Calculated properties

## NbWS4 in P-6m2
vdW-DF2 results
remark: without LO-TO splitting
top optical phonon: 382 cm-1

## rhombohedral Mg₂PCl in R3m
DFT-PBE results
shear modulus (Hill average): 11.28 GPa
Young's modulus (Hill average): 29.70 GPa
elastic constant C11: 69.27 GPa
elastic constant C12: 39.83 GPa
elastic constant C13: 12.98 GPa

## hexagonal SbI₃ in P6₃
r2SCAN+D3(BJ) results
remark: without LO-TO splitting
top optical phonon: 176 cm-1
measured: SbI3 (R-3): highest zone-centre phonon 177 cm⁻¹ (powder, Au mode, dispersed in Nujol, infrared absorption)

## SrFe2HfO6 in R3
DFT-PBE results
volume: 12.1 Å³/atom

## rhombohedral ordered Sc₀.₅In₀.₅N in R3̄m, (0001) in-plane biaxial strain of -2%
LAK results
calculated band gap: 2.29 eV

## orthorhombic ordered Sn₀.₅Ge₀.₅Te₂ in Cmc2₁, under biaxial strain of +1.5% in the (010) plane, other dimensions fixed
rev-vdW-DF2 results
density of states within about 0.4 eV of the Fermi level: 0.462 states/eV per atom

## orthorhombic CoCuAl₂ in Cmme, (001) in-plane biaxial strain of +3%
DFT-PBE results
remark: doubtful
strain normal to the (001) plane: -1.269 %

## trigonal RhCo in P3̄m1
PW91 results
remark: doubtful: it includes the strain energy of another functional's geometry
energy of formation: 0.05 eV/atom

## tetragonal ThAl₄C₄ in I4/m
DFT-PBEsol results
bulk modulus: 170 GPa

## trigonal LiMgAlF₆ in P312
DFT-PBEsol results
density: 3.228 g/cm³
mean distance to the nearest neighbour: 1.858 Å
lattice constant a: 4.826 Å
lattice constant c: 4.392 Å
mean distance from the Mg site to its 6 nearest neighbours: 2.020 Å

## monoclinic CsRbLi₄Cl₆ in C2/m, (001) in-plane biaxial strain of -0.5%
HSE06@PBE results
calculated band gap: 6.45 eV

## Li4TiS3O in Cmc21
RPBE results
calculated smallest direct gap: 1.940 eV

## rock-salt TiN in Fm-3m, -1% uniaxial strain along [001]
MEAM (force field) results
volume: 9.5 Å³/atom
measured: unstrained TiN (Fm-3m): volume 9.49 Å³/atom (diffraction)

## rhombohedral Hf₄WC₅ in R3̄m, (0001) in-plane biaxial strain of -1%
DFT-PBEsol results
volume: 11.6 Å³/atom

## tetragonal Cr₂NiP in I4̄
DFT-PBE results
largest spin moment on one atom: 0.000 μB

## hexagonal ordered Mo₀.₅W₀.₅Te₂ in P6̄m2
rVV10 results
remark: doubtful
hole mass (harmonic mean over directions): 1.380 m_e

## ScGe2SbSe5 in P3m1, +3% uniaxial strain along [1-100]
DFT (LDA) results
volume: 23.3 Å³/atom

## FeF3 in Pm-3m
DFT-PBEsol results
volume: 14.4 Å³/atom
measured: FeF3 (R-3c): volume 12.98 Å³/atom (diffraction)

## hexagonal LuRe₆Sn₆ in P6/mmm, (0001) in-plane biaxial strain of +2.4%
DFT-PBEsol results
density of states within about 0.4 eV of the Fermi level: 0.932 states/eV per atom
mean in-plane stress, positive in tension: 7.397 GPa

## tetragonal CsInNb₂O₇ in P4/mmm
DFT-PBEsol results
energy of formation: -2.17 eV/atom

## orthorhombic Si₃GeSn₂ in Imm2, (001) in-plane biaxial strain of -1%
DFT (LDA) results
energy relative to the unstrained cell: 1.915 meV/atom
mean in-plane stress, positive in tension: -1.303 GPa

## monoclinic B₈N₇P in Cm, uniaxially strained by -1.6% along [100]
GFN1-xTB (tight binding) results
volume: 6.5 Å³/atom

## tetragonal ordered Hf₀.₅Zr₀.₅N in P4/mmm, +2% uniaxial deformation along [100], cell otherwise fixed
DFT-r2SCAN results
density of states within about 0.2 eV of the Fermi level: 0.309 states/eV per atom
mean Fermi velocity: 10.14 10⁵ m/s
energy relative to the unstrained cell: 6.486 meV/atom
uniaxial stress, positive in tension: 8.961 GPa

## VCuI2F in C2/m
DFT-PBEsol results
volume: 22.4 Å³/atom

## cinnabar-type CdTe, (101̄0) in-plane biaxial strain of +3%
B3LYP results
remark: doubtful: the step to a band edge, which was taken from another method's bands, may not hold here
calculated smallest direct gap: 1.059 eV
measured: unstrained CdTe (F-43m): band gap 1.5 eV (bulk)

## tetragonal ZnO in P4₂/mnm, under biaxial strain of +3% in the (001) plane, other dimensions fixed
DFT-r2SCAN results
lowest optical phonon at the zone centre (negative if imaginary): 77.50 cm⁻¹

## orthorhombic BiGaPAs in Pmm2, using the LuGaPAs cell parameters
DFT-PBEsol results
density of states within about 0.2 eV of the Fermi level: 0.301 states/eV per atom
mean Fermi velocity: 5.304 10⁵ m/s

## tetragonal MnFe₆Co in P4/mmm
PET-OMat-S (machine-learned potential) results
bulk modulus: 164 GPa

## orthorhombic ZrTiN₂I₂ in Pmm2
PBE+D3(BJ) results
mean electron mass: 0.34 m_e

## tetragonal Ba₂TiSnO₆ in P4/mmm, (001) in-plane biaxial strain of -3%
DFT-PBE results
volume: 13.4 Å³/atom

## Si2GeSn in Cm, +1% uniaxial strain along [100]
MACE-MPA-0 (machine-learned potential) results
energy relative to the unstrained cell: 0.469 meV/atom
uniaxial stress, positive in tension: 0.624 GPa

## rhombohedral ordered InP₀.₄As₀.₆ in R3m
r2SCAN+D3(BJ) results
remark: doubtful: it includes the strain energy of another functional's geometry
energy of formation: -0.36 eV/atom